Calculated properties

Task: estimate the DFT (r2SCAN) result for La$_3$Lu$_2$Ge$_3$ (P6$_3$/mcm).
Answer: calculated band gap 0.00 eV

Q: What does an optimally tuned hybrid with spin-orbit coupling give for Tl$_2$MgSiSe$_4$ (I$\bar{4}$2m)?
A: The calculated band gap is 1.18 eV.

Q: What does DFT (r2SCAN) give for KBaPt$_6$Ge$_2$ (I4mm)?
A: The calculated band gap is 0.00 eV.

Measurements on NaCuZrS3 (Cmcm) find a band gap of 1.4 eV (powder, diffuse reflectance).
Task: estimate the hybrid DFT (HSE06) result for NaCuZrS$_3$ (Cmcm).
Answer: calculated band gap 1.40 eV